Task: estimate the WC result for a (010)-oriented monoclinic CsK4 surface (C2/m) (t_film = 7.4 Å).
Answer: surface energy 0.20 J/m²

Q: What does DFT-HSE06 give for trigonal In4ScAlAs4N2 (P3m1)?
A: The theoretical band gap is 0.00 eV.

Task: estimate the HSE06@PBE result for a (001)-oriented rock salt magnesia surface (t_film = 8.5 Å).
Answer: ionization potential 6.53 eV
In experiments on MgO (Fm-3m), the ionisation energy is 9.1 eV (UPS).

Q: What does DFT-PBE give for trigonal dititanium carbide (R-3m)?
A: The energy of formation is -0.69 eV per atom.

Q: What does DFT-PBEsol give for a (11-20)-oriented rhombohedral germanium monotelluride surface (t_film = 12.5 Å)?
A: The electron affinity is 4.14 eV.
In the lab, GeTe (R3m) shows an electron affinity of 4.2 eV (2e+20 carriers per cm³, from Al-Al2O3-GeTe junction, tunnelling).

Q: What does DFT-PBE give for trigonal TaWN2 (P3m1)?
A: The density of states within about 0.2 eV of the Fermi level is 0.742 states/eV per atom and the mean Fermi velocity is 2.810 10⁵ m/s.

Q: What does HSE06@PBE give for a sheet of 3R-MoS2 (R3m) (2 layers) (remark: doubtful)?
A: The electron affinity is 3.77 eV.
Measurements on MoS2 (P63/mmc) find an electron affinity of 4 eV.

Task: estimate the HSE06@PBE result for the (11-20) surface of Mg2PCl (P-6m2) (6.7 Å film).
Answer: electron affinity 2.98 eV

Task: estimate the LDA+SOC result for a thin (10-10)-oriented layer of BaTaS3 (approximately 12 Å thick) (remark: doubtful).
Answer: density of states within about 0.2 eV of the Fermi level 0.300 states/eV per atom

Q: What does revPBE give for a (111) film of CaCd3 (about 13 Å thick)?
A: The work function is 3.20 eV.

Q: What does LDA+SOC give for a thin (001)-oriented layer of PdAu2 (approximately 12 Å thick)?
A: The density of states within about 0.2 eV of the Fermi level is 0.468 states/eV per atom.

Task: estimate the DFT-r2SCAN result for a (11-20)-oriented trigonal Pb3C2Ge surface (P3m1) (t_film = 7.8 Å).
Answer: surface energy 0.62 J/m²

Task: estimate the DFT-PBE result for a neutral Ir monovacancy (VIr) in orthorhombic IrMoO5 (Amm2) (biaxial ε∥ = +1.2%, (001) plane in the ordered lattice's basis, cell size 28 atoms).
Answer: density of states within about 0.4 eV of the Fermi level 0.267 states/eV per atom

Q: What does DFT-PBE give for the (111) surface of L12 PtNi3 (Pm-3m) (8.4 Å film)?
A: The work function is 5.19 eV.

Task: estimate the DFT-PBEsol result for a 2D slab of Mn2AsPS6.
Answer: largest spin moment on one atom 1.936 μB

Q: What does PBE+D3(BJ) give for a (10-10)-oriented trigonal Cu2Al3 surface (P-3m1) (t_film = 10.8 Å) (remark: doubtful: it includes the strain energy of another functional's geometry)?
A: The surface energy is 1.91 J/m².

Q: What does DFT-PBEsol give for a (100)-oriented orthorhombic TaV surface (Cmmm) (t_film = 9.7 Å) (remark: doubtful: it includes the strain energy of another functional's geometry)?
A: The surface energy is 2.61 J/m².

Task: estimate the r2SCAN+D3(BJ) result for a sheet of BiTeCl (P63mc) (2 layers).
Answer: theoretical smallest direct gap 1.413 eV
In the lab, BiTeCl (P63mc) shows a band gap of 0.77 eV (an absorption edge that doping may raise slightly, at 5 K, by infrared transmission, on thin flakes).

Q: What does DFT-PBE give for Hg substituting for In in Hf2InC MAX phase (P63/mmc) (1 in 8)?
A: The density of states within about 0.4 eV of the Fermi level is 0.305 states/eV per atom.

Task: estimate the DFT-PBEsol result for the (001) surface of Ni3Zn2Sn2 (C2/m) (14.1 Å film).
Answer: mean distance to the nearest neighbour 2.449 Å, distance between the film's outermost nuclei 12.49 Å and shortest distance between two atoms 2.339 Å

Q: What does r2SCAN+SOC give for a neutral N monovacancy (VN) in trigonal TiTaN2 (P-3m1) (36-atom supercell, referenced to the pure elements) (remark: doubtful: it includes the strain energy of another functional's geometry)?
A: The defect formation energy is 3.66 eV.

Q: What does PBE+D3(BJ) give for monoclinic NbSnS4 (C2/m)?
A: The energy of formation is -0.78 eV per atom.

Q: What does DFT (LDA) give for trigonal Ge2Si3C3Sn2 (P3m1)?
A: The density of states within about 0.4 eV of the Fermi level is 0.082 states/eV per atom.

Q: What does DFT-PBEsol give for a (110)-oriented tetragonal LaPtGe surface (I41md) (t_film = 4.5 Å)?
A: The mean distance to the nearest neighbour is 2.553 Å, the distance between the film's outermost nuclei is 3.021 Å and the shortest distance between two atoms is 2.384 Å.